When AgNaO (I-4m2) is measured, the volume is 17.37 Å³/atom (diffraction). AgNaO (P4/mmm) was studied in PBEsol, where its volume per atom equals 15 Å³ per atom.
Within SevenNet-0 (machine-learned potential), Na2Li2SSe (R3m) is found to have a lowest zone-center optical phonon frequency (negative if imaginary) of 81.40 cm^-1.